Calculated properties

Compound & Symmetry & Case & Theory & Remark & Highest optical phonon frequency at Γ [cm^-1] & experimental value \\
\hline
η-Ti$_{3}$N$_{2}$ & - & pressure: 20 GPa & GFN1-xTB (tight binding) & without LO-TO splitting & 475 & - \\
MgGe$_{2}$I$_{6}$ & C2/m & - & rVV10 & without LO-TO splitting & 214 & - \\
Mg$_{2}$GaSi & Amm2 & - & SevenNet-l3i5 (machine-learned potential) & without LO-TO splitting & 288 & - \\
YScSn & P4/nmm & - & HSE06 & without LO-TO splitting & 246 & - \\
Cu$_{3}$Ir$_{4}$Ga$_{2}$ & P$\bar{3}$m1 & - & MACE-MPA-0 (machine-learned potential) & without LO-TO splitting & 204 & - \\
Al$_{4}$SiGe$_{3}$P$_{4}$ & Cm & - & PBEsol & without LO-TO splitting & 434 & - \\
Sc$_{2}$GaAlN$_{4}$ & P3m1 & - & PET-OMAD-S (machine-learned potential) & without LO-TO splitting & 732 & - \\
Ca$_{3}$Al$_{2}$As$_{4}$ & C2/c & (010)-plane biaxial strain: +1.2% & PET-MAD-S 1.6 (machine-learned potential) & without LO-TO splitting & 363 & - \\
L12 TiPd$_{3}$ & Pm$\bar{3}$m & +1.5% axial strain in the [111] direction & PBEsol & without LO-TO splitting & 225 & - \\
PbCdSn$_{2}$Se$_{4}$ & C2/m & - & PBEsol & without LO-TO splitting & 149 & - \\
MgHg$_{2}$Zn$_{2}$Te$_{5}$ & R3m & - & PBEsol & without LO-TO splitting & 271 & - \\
Cu2CdGeSe4 & I-4 & on the lattice of Cu2ZnGeSe4 & r2SCAN & without LO-TO splitting & 269 & unstrained Cu2CdGeSe4 (Pmn21): highest zone-centre phonon = 277 cm⁻¹ (powder, 295 K, micro-Raman) \\
Ge$_{5}$SSe$_{2}$Te$_{2}$ & R3m & (0001) biaxial strain, ε$_{∥}$ = +2%, ε$_{⊥}$ = 0 & PET-OMat-S (machine-learned potential) & without LO-TO splitting & 225 & - \\
CaY2GeO6 & R-3 & - & PBEsol & without LO-TO splitting & 662 & - \\
BaSr$_{3}$S$_{4}$ & P4/mmm & - & r2SCAN & without LO-TO splitting & 256 & - \\
Au$_{4}$In$_{7}$Cu & P$\bar{4}$3m & - & PET-OMAD-S (machine-learned potential) & without LO-TO splitting & 162 & - \\